Computed values

Within r²SCAN, marcasite FeTe2 is found to have an atomic volume of 21 Å3/atom. In experiments on FeTe2 (Pnnm), the volume is 21.44 Å³/atom (diffraction).
Cu6BrCl5 [#157] was studied in PET-OMAD-S (machine-learned potential), where its G_Hill equals 8.98 GPa, its Hill Young's modulus E_H equals 25.64 GPa, its largest normal-mode wavenumber at the simulation cell's Brillouin-zone center equals 263.2 cm⁻¹, its alloy formation enthalpy from the P63mc parent compounds CuCl and CuBr equals 2.026 meV atom⁻¹, its Hill-averaged Poisson ratio equals 0.428 and its aggregate compressional wave velocity V_P equals 3.909 km/s.
Neutral antisite Nb on the Ti sublattice (Nb_{Ti}) in TiNb2MoN4 [#10] (32 atoms per supercell) was studied in GGA-PBEsol, where its average displacement of first-nearest-neighbor atoms away from the defect site equals 0.030 Å and its greatest distance moved by any host atom equals 0.034 Å.
A neutral vacancy on the C sublattice (V_{C}) (5-fold site) in rhombohedral Al4C3 (supercell of 28 atoms, under carbon-rich conditions) was studied in r²SCAN+D4 (remark: doubtful: it includes the strain energy of another functional's geometry), where its defect formation enthalpy ΔH_f equals 3.8 eV.
The (101) surface of SrFe2As2 [#139] (11.1 Å thick layer) was studied in GGA-PBE (remark: doubtful), where its work function equals 4.3 eV.
Within GGA-PBE, GeSn3PO7 [#25] (middle one of the dopant pairs) is found to have a calculated HOMO-LUMO energy gap ΔE_HL of 0.000 eV.
A sheet of Janus SnSSe [P3m1] (2 layers) was studied in r²SCAN+rVV10, where its calculated energy band gap equals 1.1 eV. When SnSSe (alloy, P-3m1) is measured, the band gap is 1.59 eV (nanostructure, diffuse reflectance).
Within r²SCAN, Ni6PGaSn [#174] (remark: doubtful: it includes the strain energy of another functional's geometry) is found to have an alloy formation enthalpy from the P-62m parent compounds Ni6PSn2 and Ni6PGa2 of -0.568 meV atom⁻¹.
Within GGA-PBEsol, ordered Sn0.5Ge0.25Si0.25O2 [#5] is found to have a m_e* of 0.57 m₀.
The (100) surface of Y2ScInN4 [I4/mmm] (11.9 Å film) was studied in DFT-LDA (remark: doubtful: it includes the strain energy of another functional's geometry), where its specific surface energy equals 1.2 J m-2.
Within GGA-PBEsol, I substituting for Te in NiAs-type CrTe [P63/mmc] (8.33% I) is found to have a mean density of states in a window of roughly ±0.4 eV centred on E_F of 0.674 states/eV per atom, a DOS spin polarization near E_F of 35.67 %, a total magnetic moment per cell of 42.82 μ_B and a maximum atom-resolved spin moment of 3.403 μ_B.
As replacing Te (As_{Te}) (next to 3 Bi) in a sheet of GeBi2Te4 (site fraction 1/16) was studied in GGA-PBE, where its substitution energy equals 0.7 eV.
RuCuAl4 [#166] was studied in GGA-PBEsol, where its unit cell dimension a equals 4.083 Å, its cell length c equals 20.30 Å, its theoretical density equals 4.633 g/cm^3, its average distance from each atom to its closest neighbor equals 2.502 Å and its minimum interatomic distance equals 2.498 Å.
B substituting for Si in Ge5Si [P3m1] (1 in 4) was studied in GFN1-xTB (tight binding), where its calculated HOMO-LUMO energy gap ΔE_HL equals 0.000 eV.
CdNiSe2 [R3m] was studied in GGA-PBE, where its mean density of states in a window of roughly ±0.2 eV centred on E_F equals 0.822 states/eV per atom, its average Fermi velocity equals 3.115 10⁵ m/s, its DOS spin polarization near E_F equals -30.82 % and its maximum atom-resolved spin moment equals 0.676 μ_B.
Within GGA-PBE, the (11-20) surface of GaBNSb [#156] (8.6 Å thick layer) is found to have a mean density of states in a window of roughly ±0.2 eV centred on E_F of 0.086 states/eV per atom.